{"formula": "Ag2Zn5Al", "sg": "Pbam", "xc": "DFT-PBEsol", "V/N [Å3/atom]": 14.9}
{"formula": "ordered BaZr0.5Ti0.5O3", "sg": "P4/mmm", "xc": "DFT-PBEsol", "V/N [Å3/atom]": 13.6}
{"formula": "titanium dioxide", "sg": "Cmc21", "measured": "TiO2 (P42/mnm): volume 10.39 Å³/atom (300 K, diffraction)", "xc": "DFT-PBEsol", "V/N [Å3/atom]": 24.0}
{"formula": "VCo3", "sg": "P63/mmc", "case": "-2% biaxial strain in the (10-10) plane", "measured": "unstrained VCo3 (P6/mmm): volume 11.21 Å³/atom (diffraction)", "xc": "DFT-HSE06", "V/N [Å3/atom]": 10.1}
{"formula": "VNa3Te4", "sg": "R3m", "case": "6 GPa", "xc": "MACE-MPA-0+D3(BJ) (machine-learned potential)", "V/N [Å3/atom]": 23.7}
{"formula": "Fe2TeS6", "sg": "P42/mnm", "case": "15 GPa", "xc": "PET-OMat-S (machine-learned potential)", "V/N [Å3/atom]": 16.1}
{"formula": "C28H30O2S2", "sg": "P-1", "measured": "volume 9.95 Å³/atom (293 K, diffraction)", "xc": "r2SCAN+D4", "remark": "doubtful: the cell isn't fully relaxed", "V/N [Å3/atom]": 9.4}
{"formula": "NiMgPI", "sg": "Pmm2", "xc": "DFT-PBEsol", "V/N [Å3/atom]": 23.7}